crystal & space group & expt. & theory & result \\
\hline
fct CoPt & - & ordered moment 1.7 μB (for Co, on a powder), net moment 1.2 μB/atom & DFT-r2SCAN & largest atomic magnetic moment 2.20 μB; μ_0M_s 1.07 T; magnitude of the spin polarisation of the Fermi-level density of states 58 %; E(lowest non-FM order) − E(FM) 24 meV per magnetic atom \\
cubic H3 Na1 Ni1 & Pm-3m, cubic & - & DFT-r2SCAN & largest atomic magnetic moment 0.84 μB; μ_0M_s 0.00 T; E(lowest non-FM order) − E(FM) -70 meV per magnetic atom \\